r2SCAN+rVV10 predicts that BaSiAs3 (space group P1) (remark: metallic, and in good metals electrons carry most of the heat) has a bulk over shear modulus of 2.08, a longitudinal sound speed of 3.33 km/s, a transverse sound speed of 1.80 km/s, a mean sound speed of 2.01 km/s, a Debye temperature of 199 K and a minimum lattice thermal conductivity of 0.42 W/(m K).

r²SCAN gives ScPt7Ge2 (space group I4/mmm) (remark: metallic, and in good metals electrons carry most of the heat) a bulk over shear modulus of 3.00, a longitudinal sound speed of 4.33 km/s, a transverse sound speed of 2.08 km/s, a mean sound speed of 2.34 km/s, a Debye temperature of 275 K and a minimum lattice thermal conductivity of 0.74 W/(m K).

r2SCAN+rVV10 gives Ta2NiSe6 (space group C2/m) (remark: metallic, and in good metals electrons carry most of the heat) a bulk over shear modulus of 2.09, a longitudinal sound speed of 3.00 km/s, a transverse sound speed of 1.62 km/s, a mean sound speed of 1.81 km/s, a Debye temperature of 193 K and a minimum lattice thermal conductivity of 0.44 W/(m K).

r²SCAN predicts that Co2PtAl3 (space group P4/mmm) (remark: metallic, and in good metals electrons carry most of the heat) has a bulk over shear modulus of 1.89, a longitudinal sound speed of 6.02 km/s, a transverse sound speed of 3.35 km/s, a mean sound speed of 3.73 km/s, a Debye temperature of 479 K and a minimum lattice thermal conductivity of 1.3 W/(m K).

r²SCAN predicts that CaAgAs (space group P-62m) has a bulk over shear modulus of 1.64, a longitudinal sound speed of 4.57 km/s, a transverse sound speed of 2.65 km/s, a mean sound speed of 2.94 km/s, a Debye temperature of 316 K and a minimum lattice thermal conductivity of 0.71 W/(m K). Experiment gives it a Debye temperature of 278 K (single crystal, calorimetric, low-temperature Cp/T fit with T^3 and T^5 terms).

r²SCAN predicts that La2ScAl2 (space group P4/mbm) (remark: metallic, and in good metals electrons carry most of the heat) has a bulk over shear modulus of 1.83, a longitudinal sound speed of 4.46 km/s, a transverse sound speed of 2.51 km/s, a mean sound speed of 2.79 km/s, a Debye temperature of 271 K and a minimum lattice thermal conductivity of 0.56 W/(m K).

r²SCAN gives RuGe (space group Pnma) (remark: metallic, and in good metals electrons carry most of the heat) a bulk over shear modulus of 2.31, a longitudinal sound speed of 5.68 km/s, a transverse sound speed of 2.98 km/s, a mean sound speed of 3.33 km/s, a Debye temperature of 405 K and a minimum lattice thermal conductivity of 1.1 W/(m K).

r2SCAN+rVV10 gives C13H15NO3 (space group P-1) a bulk over shear modulus of 2.15, a longitudinal sound speed of 3.89 km/s, a transverse sound speed of 2.09 km/s, a mean sound speed of 2.33 km/s, a Debye temperature of 339 K and a minimum lattice thermal conductivity of 1.1 W/(m K).

r²SCAN gives Mn4Co5Ga (space group P4/mmm) (remark: metallic, and in good metals electrons carry most of the heat) a bulk over shear modulus of 1.71, a longitudinal sound speed of 6.36 km/s, a transverse sound speed of 3.64 km/s, a mean sound speed of 4.05 km/s, a Debye temperature of 533 K and a minimum lattice thermal conductivity of 1.5 W/(m K).

r²SCAN gives CaNi2RhB (space group P4/mmm) (remark: metallic, and in good metals electrons carry most of the heat) a bulk over shear modulus of 2.19, a longitudinal sound speed of 5.95 km/s, a transverse sound speed of 3.17 km/s, a mean sound speed of 3.54 km/s, a Debye temperature of 447 K and a minimum lattice thermal conductivity of 1.2 W/(m K).

r2SCAN+rVV10 gives C3H6ClN3O4 (space group Cmc21) a bulk over shear modulus of 1.94, a longitudinal sound speed of 4.26 km/s, a transverse sound speed of 2.35 km/s, a mean sound speed of 2.62 km/s, a Debye temperature of 366 K and a minimum lattice thermal conductivity of 1.1 W/(m K).

r2SCAN+rVV10 predicts that La2AsSe (space group I41/amd) (remark: metallic, and in good metals electrons carry most of the heat) has a bulk over shear modulus of 1.74, a longitudinal sound speed of 4.58 km/s, a transverse sound speed of 2.61 km/s, a mean sound speed of 2.90 km/s, a Debye temperature of 282 K and a minimum lattice thermal conductivity of 0.58 W/(m K).

r²SCAN gives Ag2PdIrF8 (space group P-1) a bulk over shear modulus of 4.22, a longitudinal sound speed of 2.70 km/s, a transverse sound speed of 1.15 km/s, a mean sound speed of 1.30 km/s, a Debye temperature of 158 K and a minimum lattice thermal conductivity of 0.46 W/(m K).

r²SCAN gives Sc3InS6 (space group R3) a bulk over shear modulus of 2.48, a longitudinal sound speed of 6.22 km/s, a transverse sound speed of 3.19 km/s, a mean sound speed of 3.57 km/s, a Debye temperature of 383 K and a minimum lattice thermal conductivity of 0.91 W/(m K).

r²SCAN gives ilmenite-type LiTaO3 (space group R-3) a bulk over shear modulus of 2.34, a longitudinal sound speed of 4.57 km/s, a transverse sound speed of 2.39 km/s, a mean sound speed of 2.67 km/s, a Debye temperature of 356 K and a minimum lattice thermal conductivity of 1.0 W/(m K). Experiment gives LiTaO3 (R3c) a longitudinal speed of sound of 6.19 km/s and a Debye temperature of 452 K (single crystal, diffraction). Experiment gives LiTaO3 (trigonal, R3c) a transverse speed of sound of 3.514 km/s (298 K, Hill average of single-crystal elastic constants).

r²SCAN predicts that Sc4Bi2PSe (space group P2/m) (remark: metallic, and in good metals electrons carry most of the heat) has a bulk over shear modulus of 1.67, a longitudinal sound speed of 4.67 km/s, a transverse sound speed of 2.70 km/s, a mean sound speed of 2.99 km/s, a Debye temperature of 313 K and a minimum lattice thermal conductivity of 0.69 W/(m K).